DFT results

Ba4GeP (P4/mmm) by PBEsol -> volume per atom 38.2 Å3/atom
rhombohedral BaTiO3 (R3m), under uniaxial strain of +1% in the [11-20] direction by vdW-DF3-opt2 -> volume per atom 13.1 Å3/atom [experiment: unstrained BaTiO3 (R3m): volume 12.84 Å³/atom (diffraction)]
AgSbS (C2/m) by HSEsol -> volume per atom 23.5 Å3/atom
GaVO4 (F-43m) by HSE06 -> volume per atom 22.0 Å3/atom